First-principles data

Experiment gives PbS0.5Se0.5 (alloy, Fm-3m) a band gap of 0.33 eV (300 K). When tetragonal ordered PbS₀.₅Se₀.₅ in P4̄m2 is calculated with DFT (PBE), the calculated band gap is 0.38 eV.
Experiment gives unstrained SiC (hexagonal, P63mc) a band gap of 3.26 eV. We ran HSE06 hybrid DFT on 27R-SiC in R3m (+4.5% uniaxial strain along [0001]) and found that its calculated band gap is 2.70 eV.
We ran r2SCAN meta-GGA on tetragonal Mn2Sb in P4/nmm (remark: not the ground state) and found that its calculated band gap is 0.00 eV.
When CaH2 in P42/mnm is calculated with PW91, the calculated band gap is 2.89 eV.
In the lab, Sb2Se3 (orthorhombic, Pnma) shows a band gap of 1.2 eV (0 K, approximate). When Sb2Se3 in C2/m is calculated with r2SCANh (remark: doubtful: the step to a band edge, which was taken from another method's bands, may not hold here), the calculated band gap is 0.66 eV.
We ran PBE0@PBE on rhombohedral NbLi₇O₆ in R3 and found that its calculated band gap is 6.53 eV.
When Na2TaNbSe6 in Fm-3m (at 4 GPa) is calculated with r2SCAN meta-GGA, the calculated band gap is 0.00 eV.
We ran RPBE on rhombohedral ScInO₃ in R3m and found that its calculated band gap is 0.00 eV.
We ran DFT-LDA on TaNbC in P2/m and found that its calculated band gap is 0.00 eV.
We ran revPBE+D3(BJ) on Ba2ZnO3 in C2/c and found that its calculated band gap is 3.11 eV.
Measurements on SnO2 (phase not stated) find a band gap of 3.6 eV (bulk, approximate). When SnO2 in P6222 is calculated with HSE06 hybrid DFT, the calculated band gap is 3.71 eV.
Measurements on unstrained Pd3Fe (Fm-3m) find a band gap of 0 eV (a metal, no gap). When Pd3Fe in Pm-3m (on the lattice of Ni3Fe) is calculated with AM05, the calculated band gap is 0.00 eV.